We ran DFT-r2SCAN on the (11-20) surface plane of SrLaPt2As2 in #164 (slab thickness = 4.3 Å) and found that its density of states within about 0.2 eV of the Fermi level is 0.324 states/eV per atom.
Experiment gives bulk CdSnO3 (Pnma) a band gap of 3.0 eV (powder). When the (100) surface plane of orthorhombic perovskite CdSnO3 (slab thickness = 5.6 Å) is calculated with DFT (LDA), the calculated smallest direct gap is 0.881 eV.
We ran DFT-HSE06 on a neutral Ta vacancy in Ta2Pd in #69 (27-atom cell, Ta-rich growth conditions) (remark: doubtful: it includes the strain energy of another functional's geometry) and found that its formation energy is 2.79 eV.
When a neutral Ag vacancy in AgGaAl5 in #123 (28-atom supercell, referenced to the pure elements) is calculated with DFT-PBEsol, the formation energy is 1.00 eV.
When Sr2Ag3ZnAl4 in P-4m2 is calculated with DFT (LDA), the formation energy is -0.30 eV/atom.
When Hf2MoZn2 in Cmmm is calculated with DFT-PBEsol, the elastic Debye temperature is 233.0 K.
We ran DFT-PBEsol on a (001) thin film of MgV5Ru6 (film thickness ~13 Å, {110}-oriented with respect to the parent cubic axes) and found that its density of states within about 0.2 eV of the Fermi level is 0.913 states/eV per atom.
When the (100) surface plane of Pt4Ni5 in #139 (slab thickness = 15.6 Å) is calculated with DFT-HSE06, the calculated band gap is 0.00 eV.
When substitutional As on the Zn site (6-fold site) in tetragonal Zn2TiO4 (substituted fraction x = 1/8) is calculated with rev-vdW-DF2+U, the net spin moment of the cell is 1 μB and the largest spin moment on one atom is 0.800 μB.
When LaOs2GaCuC in #99 is calculated with DFT-r2SCAN, the density of states within about 0.4 eV of the Fermi level is 0.436 states/eV per atom and the energy of mixing from LaOs2Ga2C and LaOs2Cu2C in the P4/mmm structure is -76.35 meV/atom.
We ran DFT-PBEsol on W3Mo2Si10 in #139 and found that its elastic constant C33 is 547.4 GPa, its elastic constant C44 is 209.2 GPa and its Poisson's ratio (Hill average) is 0.164.
We ran r2SCAN+D3(BJ) on Hg4Sr3ZnO8 in #166 and found that its energy of mixing from HgZnO2 and HgSrO2 in the R-3m structure is 61.25 meV/atom.
We ran GLLB-SC on SrMg5Se2S4 in C2 (remark: doubtful) and found that its mean electron effective mass is 0.26 m_e.
We ran MS-B86bl on the (110) surface plane of Hf3MoRu2 in #123 (slab thickness = 11.4 Å) and found that its work function is 4.20 eV.
When In5GaP5As in #8 is calculated with DFT-HSE06, the calculated widest gap near the Fermi level is 1.256 eV and the calculated gap between filled and empty levels is 1.256 eV.
When the (110) surface plane of Ba4SrZn5 in #123 (slab thickness = 11.2 Å) is calculated with DFT (LDA), the density of states within about 0.2 eV of the Fermi level is 0.736 states/eV per atom.